According to r2SCAN, LaYMg6 (P4/mmm) has a D_calc of 3.049 g/cm3, a mean nearest-neighbour (NN) spacing of 3.193 Å, a unit cell dimension a of 5.232 Å, a c of 7.434 Å and an avg. distance from Mg to its 8 NNs of 3.209 Å. At the PBEsol level, Ti on the Sc site in ScAl3C3 (P63/mmc, #194) (1 in 6) shows a calculated energy separation between the highest filled and lowest empty states of 0.000 eV. According to WC, a neutral Ga vacancy (site 2 of 2) in Ga2Al2BAs5 (R3m, #160) (40-atom cell, from the pure elements) (remark: doubtful: it includes the strain energy of another functional's geometry) has a ΔEf of 2.66 eV. According to vdW-DF3-opt1, the (001) surface plane of HfNi4P2 (P42/mnm, #136) (8.8 Å film) has a density of states within about 0.2 eV of the Fermi energy of 0.734 states/eV per atom. According to r2SCAN, Y6Al2O (Fm-3m, #225) has a unit cell dimension a of 9.565 Å, a D_calc of 4.580 g/cm3, a mean nearest-neighbour (NN) spacing of 2.589 Å and a shortest nearest-neighbor distance of 2.362 Å. At the r²SCAN+D3(BJ)-ATM level, the (100) surface plane of CuSn2GaO4 (C2/m, #12) (11.3 Å film) shows an EA of 3.29 eV. According to LDA, the (10-10) surface of IrGa2 (P-62m) (12.3 Å film) has a work function φ of 4.83 eV. At the rev-vdW-DF2 level, GaAl2As3 (Pm) (remark: doubtful: it includes the strain energy of another functional's geometry) shows a ΔHf of -0.44 eV atom⁻¹. According to r2SCAN, Cu2GeSe3 (Cm) has a V/N of 21.6 A^3/atom. Experimentally, Cu2GeSe3 (Cc) has a volume of 21.48 Å³/atom (293 K, diffraction). According to PBEsol+SOC, In on the Pb site in PbClBr (Pnma, #62) (1 in 8) has a total magnetization of the cell of 0.997 μ_B, a max. atomic spin moment ms of 0.357 μ_B and a largest magnitude of the atomic orbital moment μL of 0.005 μ_B. At the HISS level, As substituting for S (site 4 of 4) in a sheet of WMo4S4Se6 (12.5% As) (remark: doubtful: a hybrid seldom loses a moment, so this one has probably kept a false state from its start) shows a calculated width of the largest electronic gap close to EF of 1.819 eV, a calculated energy separation between the highest filled and lowest empty states of 0.000 eV, a total magnetization of the cell of 0.000 μ_B and a max. atomic spin moment ms of 0.141 μ_B. At the r²SCAN+SOC level, Sr on the La site (next to 4 Al and 4 Mg) in MgLa3Al2 (P-3m1, #164) (1 in 18) shows a density of states within about 0.4 eV of the Fermi energy of 0.697 states/eV per atom. At the PBEsol level, Ho2SbO2 (I4/mmm, #139) shows a V/N of 19.0 A^3/atom. At the r2SCAN level, the (110) surface plane of Zr3Pd2In (P4/mmm, #123) (4.4 Å film) shows a work function φ of 3.78 eV. At the vdW-DF2 level, the (11-20) surface plane of InAlPSb (P3m1, #156) (4.2 Å film) shows an ionization energy of 5.35 eV. At the r2SCAN level, a (110) film of Pd8ZnIn2 (about 12 Å thick (on the ordered crystal's own axes), with Tl for the outermost In) shows a density of states within about 0.2 eV of the Fermi energy of 0.422 states/eV per atom.